Computed values

With N12, we obtain for monoclinic NbAs$_2$ in C2/m, No. 12 (+1.5% (100) biaxial strain) a lowest optical phonon at the zone centre (negative if imaginary) of 131.4 cm⁻¹.
With HSE03+SOC, we obtain for NaBiZr2O6 in R3 an elastic constant C13 of 47.93 GPa, an elastic constant C33 of 156.3 GPa, an elastic constant C44 of 60.65 GPa, a Poisson's ratio (Hill average) of 0.234, a longitudinal speed of sound in a polycrystal of 5.443 km/s and a transverse speed of sound in a polycrystal of 3.206 km/s.
With rev-vdW-DF2, we obtain for NbTi2Mo in Fm-3m a volume of 16.3 Å³/atom.
With HSE06, we obtain for WC-type ZrSe a formation energy of -1.58 eV/atom.
With M06-SX, we obtain for trigonal NaAgPtCl$_6$ in P312, No. 149 a volume of 25.2 Å³/atom.
With r2SCAN, we obtain for cubic LiMoOsGa in F-43m, No. 216 (in the LiMoOsAl lattice) a mean distance to the nearest neighbour of 2.615 Å and a mean distance from the Ga site to its 8 nearest neighbours of 2.615 Å.
Calculations on monoclinic KTlLi$_4$Nb$_2$S$_8$ in Pm, No. 6 with vdW-DF-C09 (remark: doubtful: it includes the strain energy of another functional's geometry) yield a formation energy of -1.25 eV/atom.
With DSH, we obtain for trigonal Ca$_3$Cd$_2$Cu$_2$As$_4$ in P-3m1, No. 164 a theoretical smallest direct gap of 0.974 eV.
Calculations on triclinic FeN$_4$ in P-1, No. 2 with vdW-DF yield a density of states within about 0.2 eV of the Fermi level of 0.365 states/eV per atom and a largest spin moment on one atom of 0.081 μB.
With vdW-DF-cx, we obtain for rhombohedral PdAu$_2$Zn$_2$ in R-3m, No. 166 (under 4.5 GPa) a density of states within about 0.2 eV of the Fermi level of 0.216 states/eV per atom.
With HSE06, we obtain for rhombohedral BaHgS$_2$ in R-3m, No. 166 a theoretical smallest direct gap of 3.994 eV.
Calculations on orthorhombic BeZnSe$_2$ in Pna2$_1$, No. 33 with r2SCAN yield a static dielectric constant of 8.5.
With vdW-DF2, we obtain for C49 TiSi2 in Cmcm a lowest optical phonon at the zone centre (negative if imaginary) of 160.9 cm⁻¹.
Calculations on Na2HgSnSe4 in I-4 with PBEsol yield an elastic constant C33 of 21.46 GPa, an elastic constant C44 of 11.24 GPa, a Poisson's ratio (Hill average) of 0.387, a longitudinal speed of sound in a polycrystal of 2.625 km/s, a transverse speed of sound in a polycrystal of 1.127 km/s and an elastic Debye temperature of 121.4 K.
Calculations on B4 MgSe with LDA yield a theoretical smallest direct gap of 2.553 eV. When MgSe (zinc blende, F-43m) is measured, the band gap is 4.05 eV (300 K).
With SG4, we obtain for Au3SnSb2 in I4/mmm a density of states within about 0.2 eV of the Fermi level of 0.425 states/eV per atom.
Calculations on monoclinic CdCu$_2$GeTeSe$_3$ in Cm, No. 8 with HSE06 yield a theoretical smallest direct gap of 0.813 eV and a hole mass (harmonic mean over directions) of 0.236 m_e.
Calculations on LiNbO3-type LiTaO$_3$ (uniaxially strained by -1.5% along [0001]) with PET-OMat-S (machine-learned potential) yield a volume of 10.8 Å³/atom. Experimentally, unstrained LiTaO3 (R3c) has a volume of 10.57 Å³/atom (293 K, diffraction).
With optB88-vdW, we obtain for monoclinic Zr$_6$Al$_2$GaC$_3$ in C2/m, No. 12 a density of states within about 0.4 eV of the Fermi level of 0.411 states/eV per atom.
With GAM, we obtain for triclinic Cu$_2$GaAlSeS$_3$ in P1, No. 1 (remark: without LO-TO splitting) a highest zone-center phonon of 395 cm-1.
With LDA, we obtain for CaLa2Ga3 in P4/mmm a density of states within about 0.2 eV of the Fermi level of 0.774 states/eV per atom.
Calculations on tetragonal YCo$_2$BSi in I4mm, No. 107 with r2SCAN yield a resistivity at 300 K of 15.3 μΩ cm.
With PET-OMat-S (machine-learned potential), we obtain for monoclinic MgHg$_2$ZnTeS$_3$ in Cm, No. 8 a formation energy of -0.54 eV/atom.
Calculations on tetragonal MgRu$_2$B$_2$ in P4/mbm, No. 127 with r2SCAN+SOC yield a formation energy of -0.27 eV/atom.